Simulation summary

LaCo2P2 in P4/nmm, (100) surface, 8.0 Å film; PBEsol+DMFT; maximum PM-phase persistent d-shell moment 0.279 μ_B; highest instantaneous on-site magnetic moment of the d electrons 1.443 μ_B; effective mass enhancement 1.344
cubic BaMnAl3 in Pm-3m, no. 221, potassium replacing barium, 1 in 8; HSE06; density of states within about 0.4 eV of the Fermi energy 0.308 states/eV per atom
hexagonal Mg3Y3PtPd2 in P-62m, no. 189, (10-10) surface, 12.6 Å film; r²SCAN; vacuum work function 3.1 eV
orthorhombic ZrSnS4 in Imma, no. 74, (110) surface, 5.1 Å film; r²SCAN; ionization potential 6.3 eV
triclinic PbBiPO5 in P-1, no. 2; r²SCAN+rVV10; formation energy from the elements -2.0 eV atom⁻¹
orthorhombic Zr3TiVN5 in Imm2, no. 44, (010) surface, 8.9 Å film; PBEsol+DMFT (remark: not the ground state); maximum PM-phase persistent d-shell moment 2.553 μ_B; highest instantaneous on-site magnetic moment of the d electrons 2.795 μ_B
trigonal In5GaSe4S2 in P3m1, no. 156, phosphorus replacing sulfur (site 2 of 2), 1 in 6; HSE06+D3(BJ); substitution energy E_sub 2.2 eV
Y5Ir2, film with its surfaces parallel to the (001) planes, about 7 Å thick, with Co for the outermost Ir; HSE12+SOC; vacuum work function 3.0 eV
α-cristobalite SiO2; DD-r²SCANH; calculated largest gap near EF 10.50 eV; calculated gap between the highest occupied and lowest unoccupied levels 10.50 eV [experimental value: SiO2 (phase not stated): band gap = 9.0 eV (300 K)]
scheelite ScVO4; HSE06; calculated energy gap 4.1 eV [experimental value: ScVO4 (I41/amd): optical gap = 3.49 eV (77 K, lowest band of the luminescence excitation spectrum)]
monoclinic Fe2Sc4SiGe3 in Cm, no. 8; r²SCAN; average distance from Si to its 10 nearest neighbors 2.713 Å; average distance from Ge to its 10 nearest neighbors 2.739 Å
cubic PdNiZnIn in F-43m, no. 216, (110) surface, 8.7 Å film; vdW-DF-cx; calculated energy gap 0.0 eV